Simulation summary

According to DFT-PBEsol, marcasite FeTe2 (remark: doubtful: the gap is so narrow that the bands may be crossed or inverted) has a computed minimum vertical band gap of 0.628 eV. At the GLLB-SC level, a two-dimensional (2D) nanosheet of monoclinic W2MoS5Se [Cm, monoclinic] (2 layers) shows a computed minimum vertical band gap of 1.937 eV. At the DFT-PBEsol level, a (001)-oriented rock-salt LiCl surface (7.7 Å film) shows a computed minimum vertical band gap of 5.928 eV. As measured, bulk LiCl (Fm-3m) has an optical gap of 8.6 eV (lowest absorption peak). At the HSE06@PBE level, a (100)-oriented orthorhombic CsNa2BO3 surface [Pmmn, orthorhombic] (5.9 Å film) shows a computed minimum vertical band gap of 3.321 eV. At the HSE06+D3(BJ) level, a two-dimensional (2D) nanosheet of monoclinic Sn2GeSe6 [C2/m, monoclinic] (2 layers) shows a computed minimum vertical band gap of 0.869 eV. At the HSE06@PBE level, trigonal MgCdZn2O4 (magnesium cadmium zinc oxide) [P3m1, trigonal] shows a computed minimum vertical band gap of 1.977 eV. At the HSE06@PBE level, a (010) slab of orthorhombic CaHgF4 (calcium mercury fluoride) [Cmmm, orthorhombic] (11.1 Å film) shows a computed minimum vertical band gap of 3.824 eV. According to WC, TlCl [Fm-3m] has a computed minimum vertical band gap of 2.434 eV. When TlCl (CsCl structure, Pm-3m) is measured, the smallest direct gap is 3.41 eV (4.2 K, X6+ to X6-). At the DFT-PBE level, a two-dimensional (2D) nanosheet of SnGeH (remark: doubtful: the gap is so narrow that the bands may be crossed or inverted) shows a computed minimum vertical band gap of 0.052 eV. According to DFT-PBE, the (11-20) surface of Si2CGe [P3m1] (3.5 Å film) (remark: doubtful: the gap is so narrow that the bands may be crossed or inverted) has a computed minimum vertical band gap of 0.034 eV. According to HSE06@PBE, hexagonal InS (indium sulfide) [P63/mmc, hexagonal] has a computed minimum vertical band gap of 1.526 eV. When InS (Pnnm) is measured, the smallest direct gap is 2.44 eV (single crystal, 300 K, optical measurements). At the PBE+D3(BJ) level, a (110) slab of periclase (MgO) (7.5 Å film) shows a computed minimum vertical band gap of 1.885 eV. In experiments on bulk MgO (rock salt, Fm-3m), the band gap is 7.7 eV.